Calculated properties

Crystal	Space group	experiment	Theory	Volume [Å³/atom]
cubic Ba3SrO4	Pm-3m	-	rigid-ion Morse (force field)	20
cubic strontium titanium oxide	-	volume 11.91 Å³/atom (diffraction)	LDA+U	12
tetragonal SrPd2As2	I4/mmm	-	PET-MAD-S 1.6 (machine-learned potential)	20
HfPt2Se5Te	Cm	-	PBE+D3(BJ)	23
monoclinic gallium(II) telluride	C2/m	volume 29.94 Å³/atom (diffraction)	PBE+D3(BJ)	30
rhombohedral KNbS3	R3m	-	MS2	24
tetragonal RuRh	P4/mmm	-	PBEsol+D3(BJ)-ATM	13
orthorhombic GaAl2NAs2	Imm2	-	PET-OMAD-S (machine-learned potential)	18
NaCl-type barium sulphide	-	volume 32.58 Å³/atom (diffraction)	PET-OMat-S (machine-learned potential)	34
monoclinic SnGeSi8C10	Pm	-	PET-MAD-S 1.6 (machine-learned potential)	11
orthorhombic silicon dioxide	Pna21	SiO2 (P3121): volume 12.58 Å³/atom (diffraction)	DFT-PBEsol	15
monoclinic Rb2Sn4Cl5Br5	Cm	-	DFT (LDA)	27
Sc3In2GaN6	P2/m	-	PET-MAD-S 1.6 (machine-learned potential)	11
monoclinic Sn4Se5S3	Cm	-	r²SCAN+D3(BJ)	25
tetragonal magnesia	P42/mnm	MgO (Fm-3m): volume 9.44 Å³/atom (diffraction)	DFT (LDA)	12
orthorhombic Ag2MgZn3	Cmcm	-	DFT-PBEsol	16
L10 AgAu	P4/mmm	-	DFT-PBE	18
Y3ScB8	P6/mmm	-	MACE-MPA-0 (machine-learned potential)	11
monoclinic GeSiO4	P21	-	SevenNet-0 (machine-learned potential)	16
orthorhombic Ca8Bi4SO	Cmmm	-	MACE-MPA-0 (machine-learned potential)	30
triclinic In6Ga6AsP2Sb9	P1	-	DFT-PBEsol	29
CuAl5	P2/m	-	DFT (LDA)	15
TaPO5	P4/nmm	TaPO5 (P21/c): volume 14.08 Å³/atom (diffraction)	MACE-MPA-0 (machine-learned potential)	12
orthorhombic La4CuPtO8	Cmmm	-	DFT-PBEsol	14